Computed values

Compound  Symmetry  Case  Method  Estimated lowest 4f→5d absorption energy of Ce³⁺ [eV]
Sr3La4O9  Cc  -  PBEsol ΔSCF, scaled to measurement  2.70
N-melilite (Y2Si3O3N4)  -  -  r2SCAN+U ΔSCF, scaled to measurement  2.81
beta-strontium orthosilicate  -  -  r2SCAN+U ΔSCF, scaled to measurement  3.61
Ba2LaSbO6  R-3  -  r2SCAN+U ΔSCF, scaled to measurement  3.28
Ba2HfO4  I4/mmm  -  PBEsol ΔSCF, scaled to measurement  3.66
Sr2(PO4)I  P21/c  -  r2SCAN+U ΔSCF, scaled to measurement  3.80
SrH(OH)  P21/m  -  r2SCAN+U ΔSCF, scaled to measurement  3.00
Ba3Sc4O9  R-3m  site: Ba2  PBEsol ΔSCF, scaled to measurement  2.92
Sr3Ga3Ge2NbO14  P321  -  r2SCAN+U ΔSCF, scaled to measurement  3.61
LuAP  P63cm  -  r2SCAN+U ΔSCF, scaled to measurement  2.88
lanthanum magnesium hexaaluminate  P63mc  -  r2SCAN+U ΔSCF, scaled to measurement  4.46
Sr3Al2O6  I4/mmm  -  r2SCAN+U ΔSCF, scaled to measurement  1.86
La3Ga5HfO14  P321  -  r2SCAN+U ΔSCF, scaled to measurement  3.59
Gd2OS2  Pnma  -  PBEsol ΔSCF, scaled to measurement  2.69
olivine-type Ca2SiSe4  -  -  r2SCAN+U ΔSCF, scaled to measurement  2.54